Crystal, Space group, Case, measured, Functional, Remark, Result
Li2 Si3 Zn1, Cm, "neutral Li antisite on the Si site (Li_Si) (next to 3 Li and 4 Si), simulation box of 24 atoms", -, PW91, -, "near-Fermi-level density of states (DOS, window half-width ≈ 0.4 eV) 0.228 states/eV per atom"
Co1 Ir1 Si2, P2₁, "(001) slab, film thickness 9.3 Å", -, MACE-MPA-0 (machine-learned potential), -, surface formation energy 1.7 J/m^2
Co1 Fe1 Ni1, I4mm, "(100) slab, film thickness 4.9 Å", -, BLYP, -, "near-Fermi-level density of states (DOS, window half-width ≈ 0.2 eV) 1.167 states/eV per atom; spin polarization ratio near the Fermi energy -71.59 %; max. atomic spin moment ms 2.877 μ_B"
Zn2SeTe, P-4m2, "neutral Se-on-Te antisite, 32-atom cell", -, PBEsol, -, average outward displacement of the defect's nearest neighbors -0.130 Å; maximum atomic displacement in the host lattice 0.131 Å
Al4 As5 Ga1, Imm2, "(100) slab, film thickness 8.0 Å", -, PBEsol, -, calculated minimum vertical band gap 1.080 eV
ScAlN2, C2/m, "Ga substituting for Al, under +1% of biaxial strain in the (001) plane ({311} on the underlying cubic axes), 1 in 8", -, PET-MAD-S 1.6 (machine-learned potential), -, substitution energy 2.3 eV
NiAs-type AuSn, -, "(10-10) slab, film thickness 3.8 Å", -, PBE, -, "near-Fermi-level density of states (DOS, window half-width ≈ 0.2 eV) 0.665 states/eV per atom"
Bi2 Sr1 Zr1, R-3m, "(11-20) slab, film thickness 8.6 Å", -, optB88-vdW, -, ionization potential (IP) 3.9 eV
zinc-blende boron monophosphide, -, "(110) slab, film thickness 9.6 Å", -, PBEsol+D3(BJ), -, surface formation energy 2.7 J/m^2
BaAgAs, P63/mmc, -, volume = 27.32 Å³/atom (diffraction), LDA, -, mean atomic volume 26 Å^3/atom
C1 Hf1 N1 Nb1, R3m, "Ti atom occupying a Hf lattice site (Ti_Hf), 1/7 substitution", -, MACE-MPA-0 (machine-learned potential), -, substitution energy 0.3 eV
PdPtSn8, C222, -, -, PBEsol, doubtful, "near-Fermi-level density of states (DOS, window half-width ≈ 0.4 eV) 0.417 states/eV per atom"
Cd5S3Se2, Cm, "(010) surface, 6.4 Å film", -, PBE, -, electron affinity 4.2 eV
InBi (indium monobismuthide), P4/nmm, "(100) slab, film thickness 5.0 Å", -, PBE, doubtful, "near-Fermi-level density of states (DOS, window half-width ≈ 0.2 eV) 0.243 states/eV per atom"
Ga1 Ni2 Zn1, P4/mmm, -, -, PBEsol, without LO-TO splitting, ω_max(Γ) 234 cm^-1
B1 Ga1 P2, P3m1, "(11-20) slab, film thickness 7.0 Å", -, SCAN, -, ionization potential (IP) 5.4 eV
KSbSe2, P2/c, "(001) surface, 12.5 Å film", -, PBEsol, doubtful: it includes the strain energy of another functional's geometry, surface formation energy 0.2 J/m^2
hcp elemental iron, -, "(0001) slab, film thickness 7.7 Å", "Fe (δ, Im-3m): mean surface energy = 2.22 J/m² (high temperature, printed temperature unit doubtful)", EAM (force field), -, surface formation energy 2.3 J/m^2
wurtzite SiGe, P6₃mc, "(11-20) slab, H-capped slab of thickness 7.8 Å", -, r2SCAN, -, electron affinity 2.9 eV
Y2O3, R-3c, -, Y2O3 (Ia-3): band gap = 5.6 eV (approximate), HSE06@PBE, -, calculated E_gap 6.2 eV
CeRhAs, Pnma, "(010) surface, 8.6 Å film", -, LDA, -, electron affinity 3.9 eV
SnHfGeSiO8, Pm, -, -, GW (G₀W₀@PBE), -, calculated E_gap 3.9 eV
F1 Ta1 V1, Cm, -, -, PET-MAD-S 1.6 (machine-learned potential), doubtful: it relaxed to a cell whose proportions differ from the given one's by over 8%, mean atomic volume 14 Å^3/atom
CoNi, Fd-3m, "(001) surface, 6.9 Å film", -, rev-vdW-DF2, doubtful: it includes the strain energy of another functional's geometry, surface formation energy 2.7 J/m^2
GeSb2SeTe3, R3m, -, -, rev-vdW-DF2, -, lattice parameter a 4.215 Å; c-axis lattice parameter 40.55 Å; ρ 6.213 g/cm3; nearest-neighbor distance averaged over all atoms 2.943 Å; mean layer spacing 13.52 Å
wurtzite cadmium(II) telluride, -, "(10-10) slab, film thickness 16.2 Å", CdTe (F-43m): ionisation energy = 5.8 eV, LDA, -, ionization potential (IP) 5.5 eV
Mo (molybdenum), -, "(111) slab, film thickness 5.4 Å", -, PBEsol, -, "near-Fermi-level density of states (DOS, window half-width ≈ 0.2 eV) 1.263 states/eV per atom"
YCu2Ge2, I4/mmm, "(100) surface, 8.0 Å film", -, r2SCAN, -, electron work function 4.3 eV
I-Cu2WS4, I-42m, "sheet, 1 layer", -, r²SCAN+D3(BJ), -, formation energy from the elements -0.5 eV/atom
LaYO₃ (lanthanum yttriate), P3m1, "(11-20) slab, film thickness 3.8 Å", -, PBE, -, calculated E_gap 2.9 eV
D024 HfPd₃, -, "neutral Pd antisite on the Hf site (Pd_Hf) (site 2 of 2), Hf-rich limit, 32-atom supercell", -, r²SCAN+D3(BJ)-ATM, doubtful: it includes the strain energy of another functional's geometry, E_f 4.6 eV
Hf1 N2 O1 Ti2, I4mm, -, -, SevenNet-0 (machine-learned potential), -, elastic stiffness c11 404.1 GPa; elastic stiffness c12 323.5 GPa; elastic stiffness c13 152.1 GPa; elastic stiffness c33 427.9 GPa; elastic stiffness c44 -8.06 GPa